Calculations on MgZnS₂ (space group Cm) (-1.2% equibiaxial strain in (001)) with HSE06@PBE yield a theoretical lowest direct bandgap of 3.973 eV.
Calculations on NaCl (at 3 GPa) with HSE06@PBE yield a theoretical lowest direct bandgap of 6.915 eV. When NaCl (Fm-3m) at ambient pressure is measured, the band gap is 8.97 eV.
With HSE06@PBE, we obtain for Tl₆SiGeF₁₄ (space group Cmmm) (+2.4% equibiaxial strain in (100)) a theoretical lowest direct bandgap of 4.660 eV.
Calculations on alpha-CsPbBr₃ with HSE06@PBE yield a theoretical lowest direct bandgap of 2.381 eV.
Calculations on rock salt BaSe (+0.8% equibiaxial strain in (001)) with GW (G0W0 from PBE) yield a theoretical lowest direct bandgap of 3.478 eV. When unstrained BaSe (NaCl structure, Fm-3m) is measured, the smallest direct gap is 3.66 eV (2 K, at X).
With HSE06@PBE, we obtain for CdZnS₂ (space group P3m1) (+3% equibiaxial strain in (101̄0)) a theoretical lowest direct bandgap of 2.027 eV.
With GW (G0W0 from PBE), we obtain for Cs₂O₆IBr (space group Cm) (-3% equibiaxial strain in (001)) a theoretical lowest direct bandgap of 4.854 eV.
Calculations on rutile TiO₂ (-1.2% equibiaxial strain in (001)) with GGA-PBE yield a theoretical lowest direct bandgap of 1.837 eV. Measurements on unstrained TiO2 (rutile, P42/mnm) find a smallest direct gap of 3.2 eV.
Calculations on 3C-SiC with r²SCAN yield a theoretical lowest direct bandgap of 5.060 eV. In experiments on it, the smallest direct gap is 6.0 eV (cubic, 300 K).
With GW (G0W0 from PBE), we obtain for InGaN2 (space group P3m1) a theoretical lowest direct bandgap of 0.966 eV. When In0.5Ga0.5N (alloy, wurtzite, P63mc) is measured, the band gap is 1.75 eV (film, 295 K, optical absorption).
Calculations on Ta3VS10 (space group Pm) with HSEsol yield a theoretical lowest direct bandgap of 1.690 eV.
With HSE, we obtain for pyrochlore La2Hf2O7 (space group Fd-3m) a theoretical lowest direct bandgap of 5.974 eV.